Calculated properties

Calculations on Pb₆SeS₃Te₂ (#5) with HSE06 yield a mean S–neighbor distance (6 nearest neighbors) of 3.040 angstrom and a mean Se–neighbor distance (6 nearest neighbors) of 3.106 angstrom.
With HSE06, we obtain for the (110) surface of Ba3Pd2Ge4 (C2/m) (7.9 Å film) (remark: doubtful: it includes the strain energy of another functional's geometry) a surface energy per unit area of 0.7 J/m2.
With PBEsol, we obtain for the (0 0 1) facet of CoPt₂ intermetallic (#141) (11.4 Å thick layer) a surface energy per unit area of 2.8 J/m2.
With PET-OMat-S (machine-learned potential), we obtain for Y₃NiIn₅ intermetallic (#189) an elastic constant C44 of 53.03 GPa, a ν_H of 0.260, an isotropic aggregate V_P of 4.020 km s⁻¹, an aggregate shear-wave velocity V_S of 2.290 km s⁻¹ and a Debye temperature (elastic) of 263.2 K.
With OFR2, we obtain for Au_Pt (9-fold site) in lanthanum platinum boride LaPt₃B (#99) (Au doping level: 16.7%) a N(E) within ~0.4 eV of E_F of 0.409 states/eV per atom.
Calculations on a freestanding sheet of tin tungsten molybdenum sulfide SnWMoS₆ with vdW-DF2 yield an E_vac − E_VBM of 6.2 eV.
With HSE06, we obtain for ScSeS (C2/m) a calculated largest spacing between adjacent energy levels near the Fermi level of 0.908 eV and a calculated HOMO-LUMO gap of 0.908 eV.
With HSE06, we obtain for the chromium silicide Cr₃Si (#223) a V/N of 11 Å^3/atom. As measured, it has a volume of 11.81 Å³/atom (diffraction).
With MS-PBEl, we obtain for the (100) surface of ThNiSi (I41md) (8.1 Å film) (remark: doubtful: it includes the strain energy of another functional's geometry) a surface energy per unit area of 1.7 J/m2.
With PBEsol, we obtain for the (110) surface of InCu3O2 (Cmce) (9.2 Å film) an average nearest-neighbor distance of 1.930 angstrom, an extent of the slab's atomic coordinates along the surface normal of 7.000 angstrom and a separation of the closest pair of atoms of 1.830 angstrom.
With HSE06, we obtain for neutral P_In in ordered In₀.₂₅Ga₀.₇₅P (#115) (32-atom cell, chemical potentials of the pure elements) a formation energy E_f of 2.8 eV.
With r2SCAN, we obtain for neutral V_Mn in manganese copper telluride MnCu₃Te₄ (#215) (32-atom cell, chemical potentials of the pure elements) a formation energy E_f of 2.1 eV.